Al3As2P [I-4m2]
functional: HSE06 hybrid DFT
computed band gap: 2.14 eV

BaN2Zr [P4/nmm], at p = 16 GPa
functional: DFT (PBEsol)
lowest optical phonon at the zone centre (negative if imaginary): 82.21 cm⁻¹

TeYZr [P4/nmm]
functional: HISS
density of states within about 0.2 eV of the Fermi level: 0.398 states/eV per atom

purple plague (Al2Au) [Fm-3m]
functional: HSEsol+SOC
remark: without LO-TO splitting
top optical phonon: 272 cm-1

AuMgSc2 [Fm-3m]
functional: WC
density of states within about 0.2 eV of the Fermi level: 0.825 states/eV per atom
mean Fermi velocity: 3.193 10⁵ m/s

Mg4InGaP2N8 [Pm]
functional: MACE-MPA-0 (machine-learned potential)
bulk modulus: 141 GPa

AsCs2Mg2Sb [P4mm]
functional: PET-MAD-S 1.6 (machine-learned potential)
lowest optical phonon at the zone centre (negative if imaginary): 54.13 cm⁻¹

RhNiCu [P3m1]
functional: optB88-vdW
volume: 12.5 Å³/atom

BaSi2 [P6/mmm], +0.5% strain applied along the [11-20] axis
functional: BEEF-vdW
volume: 25.1 Å³/atom
experimental value: unstrained BaSi2 (P6/mmm): volume 26.87 Å³/atom (diffraction)

Ge2Ta [I4/mmm], lattice parameters set to MoGe2 values
functional: rev-vdW-DF2
computed band gap: 0.00 eV
experimental value: unstrained Ge2Ta (C40, P6222): band gap 0 eV (a metal, no gap)

AgAlMnTe3 [Cm]
functional: HSE06 hybrid DFT
remark: not the ground state
volume: 31.5 Å³/atom

AlNi3YZn [P2/m]
functional: r2SCAN meta-GGA
mean distance from the Y site to its 18 nearest neighbours: 3.103 Å

Ni3Pd [I4/mmm]
functional: PBEsol+DMFT
computed band gap: 0.00 eV

Cu2GeTe4Zn [I-4], (110) plane strained biaxially by -0.5%
functional: HISS
computed smallest direct gap: 1.274 eV
energy relative to the unstrained cell: 0.468 meV/atom
mean in-plane stress, positive in tension: -0.554 GPa

Cu2LiY3 [P4/mmm]
functional: DFT (PBEsol)
bulk modulus: 51 GPa

Mg2Bi2S4BrCl [Cm]
functional: vdW-DF3-opt1
energy of formation: -1.18 eV/atom